DFT results

- MgBi2O6 [C2/m]: AM05 (remark: doubtful: the gap is so narrow that the bands may be crossed or inverted) calculated smallest direct gap 0.025 eV [experiment: MgBi2O6 (P42/mnm): optical gap 1.8 eV (at an unstated temperature, on a degenerate n-type polycrystal)]
- perovskite yttrium chromite: hybrid DFT (HSE06) (remark: not the ground state) highest spin moment of any atom 2.839 μB [experiment: ordered moment 2.96 μB (for Cr, 4.2 K)]